DFT (PBE) gives Nb<sub>2</sub>SC (No. 44) (remark: doubtful: it includes the strain energy of another functional's geometry) a ΔH<sub>f</sub> of -0.73 eV per atom.
PET-OMat-S (machine-learned potential) predicts that C40 tantalum digermanide has a volume of 16.5 Å³ per atom. Measurements on it find a volume of 15.79 Å³/atom (diffraction).